formula, space group, case, observed, theory, remark, result
Bi1 Ca1 Fe2 O6, R3, "Ru_Fe (site 2 of 2), 1 in 8", -, PBEsol, -, electronic DOS in a window of about ±0.4 eV centered on the Fermi energy 0.465 states/eV per atom; DOS spin polarization near E_F -56.02 %; net spin magnetization integrated over the cell 23.58 μ_B; maximum atom-resolved spin moment 3.202 μ_B
Co1 Mg2 Ni1 Sb2, Ibam, -, -, MACE-MPA-0 (machine-learned potential), -, average volume per atom 18.6 Å³ per atom
Au1 Pd1 Sb1 Sn1 (11-20) surface, P3m1, 4.2 Å film, -, r2SCAN+SOC, doubtful: it includes the strain energy of another functional's geometry, surface energy 0.62 J m-2
Au2 Ca1 Zn5 (1 0 0) surface, Immm, 9.5 Å film, -, HISS, -, calculated band gap 0.00 eV
Ge6 Mg1 Ni6 (10-11) surface, P6/mmm, 3.8 Å film, -, HSE06, doubtful: it includes the strain energy of another functional's geometry, surface energy 1.26 J m-2
scheelite-type SrMoO4, I41/a, -, volume 14.59 Å³/atom (diffraction), PBEsol, -, average volume per atom 14.4 Å³ per atom
Rb2FeI4, P21, "neutral I vacancy (site 3 of 4), 28-atom cell", -, r2SCAN, -, mean outward NN displacement Δr around the defect 0.651 angstrom; maximum atomic displacement in the host lattice 0.654 angstrom
Co8 Rh1, I4/mmm, -, -, PBEsol, -, total magnetic moment per atom 1.53 μ_B/atom
L12 titanium trialuminide (1 1 1) surface, Pm-3m, 11.4 Å film, -, r2SCAN, -, mean nearest-neighbor separation 2.731 angstrom; slab thickness between the outermost nuclei 9.495 angstrom; closest atom–atom distance 2.669 angstrom
Sc6Ru3Ir2, Immm, -, -, HSE06, -, E_form -0.83 eV/atom
Al2 Au2 Y1 (1 0 0) surface, I4/mmm, 4.1 Å film, -, r2SCAN+D3(BJ), -, surface energy 1.64 J m-2
L12 PdCu3, Pm-3m, "Hf substituting for Pd, 1 in 8", -, PBEsol, -, substitution energy E_sub 0.32 eV
indium vanadate-I, -, -, -, r2SCAN+D3(BJ), -, E_form -2.26 eV/atom
Ge2 Ir1, Fm-3m, "neutral Vac_Ir, 24-atom cell", -, PBEsol, -, electronic DOS in a window of about ±0.4 eV centered on the Fermi energy 0.457 states/eV per atom
Ti3Pt2NiGe3, Imm2, "(010) surface, 12.3 Å film", -, r2SCAN, -, mean nearest-neighbor separation 2.449 angstrom; slab thickness between the outermost nuclei 10.29 angstrom; closest atom–atom distance 2.346 angstrom
B2 cesium hydride (1 1 0) surface, -, 10.5 Å film, -, r2SCAN, -, slab thickness between the outermost nuclei 8.076 angstrom; closest atom–atom distance 3.184 angstrom
Cd2 S7 Zn5, R3m, "neutral Vac_Cd (site 1 of 2), 42-atom cell, from the pure elements", -, LDA, doubtful: it includes the strain energy of another functional's geometry, ΔE_f 3.91 eV
Pt1 Rh1 W1 (1 1 0) surface, Imm2, 8.9 Å film, -, TM, doubtful: it includes the strain energy of another functional's geometry, surface energy 2.87 J m-2
ordered Ta0.5Nb0.5C (1 0 0) surface, P4/nmm, 4.7 Å film, -, r2SCAN+SOC, -, workfunction 4.06 eV
Ru2CoAl3, P-3m1, -, -, vdW-DF2, -, electronic DOS in a window of about ±0.4 eV centered on the Fermi energy 0.715 states/eV per atom
InGa5P6, Pmm2, "neutral P-on-Ga antisite (site 3 of 3), 24-atom cell", -, r2SCAN0, doubtful, calculated largest energy gap near the Fermi level 0.729 eV
Au2 Ga1 Pd1 Sc4, R-3m, -, -, PBEsol, -, electronic DOS in a window of about ±0.4 eV centered on the Fermi energy 0.745 states/eV per atom
ordered HfS0.2Se1.8, P3m1, "neutral Cu_i, 60-atom cell", -, TM, doubtful, net spin magnetization integrated over the cell 0.068 μ_B; maximum atom-resolved spin moment 0.009 μ_B
Al7 Cu2 Sc3, C2/m, "Sn_Al (6-fold site), 1 in 21", -, optB86b-vdW, doubtful: it includes the strain energy of another functional's geometry, substitution energy E_sub 0.67 eV